formula	symmetry	case	method	remark	result	experiment
MnO (manganese(II) oxide)	Cmc21, No. 36	biaxially strained by -1% in the (001) plane	vdW-DF-cx	-	largest single-site spin moment (m_max) 4.179 μB	unstrained MnO (Fm-3m): ordered moment = 4.79 μB (for Mn)
Rb2VF4	I4/mmm	-0.5% biaxial strain in the (001) plane	LC-ωPBE	-	largest single-site spin moment (m_max) 2.441 μB; strain energy 0.307 meV per atom; mean in-plane normal stress in the tension-positive convention -0.570 GPa	-
CoZn	Pm-3m, No. 221	-	optPBE-vdW	doubtful	largest single-site spin moment (m_max) 0.661 μB	-
Ba2LaRuO6	R-3, No. 148	+1.5% (0001) biaxial strain, out-of-plane dimension fixed	DFT-HSE06	not the ground state	largest single-site spin moment (m_max) 1.905 μB; strain energy 6.411 meV per atom; mean in-plane normal stress in the tension-positive convention 4.240 GPa	unstrained Ba2LaRuO6 (P-1): ordered moment = 1.96 μB (powder, for Ru, neutron diffraction)
Cd2MnS3	P63mc	+3% biaxial strain in the (11-20) plane	DFT-HSE06	not the ground state	largest single-site spin moment (m_max) 4.561 μB; strain energy 11.81 meV per atom; mean in-plane normal stress in the tension-positive convention 2.611 GPa	-
NiO (nickel oxide)	R-3m, No. 166	-	LDA+U	-	largest single-site spin moment (m_max) 1.670 μB	ordered moment = 2 μB (rhombohedral, for Ni, neutron diffraction)
Li2CrOCl5	Cm, No. 8	-	vdW-DF-cx	-	largest single-site spin moment (m_max) 1.025 μB	-
GdNbO4 (gadolinium niobate)	I41/amd, No. 141	cell parameters taken from GdVO4	DFT-r2SCAN	-	largest single-site spin moment (m_max) 6.906 μB	-
BaRuF6	R-3m, No. 166	-	revTPSS	-	largest single-site spin moment (m_max) 1.557 μB	-
EuOH	R-3m	-3% biaxial strain in the (0001) plane	DFT-r2SCAN	-	largest single-site spin moment (m_max) 6.051 μB; strain energy 19.10 meV per atom; mean in-plane normal stress in the tension-positive convention -7.915 GPa	-
Cu2CrAlO4	C2/m, No. 12	-	mBEEF	-	largest single-site spin moment (m_max) 2.851 μB	-
KOsF6	R-3	-	vdW-DF-cx	-	largest single-site spin moment (m_max) 1.966 μB	-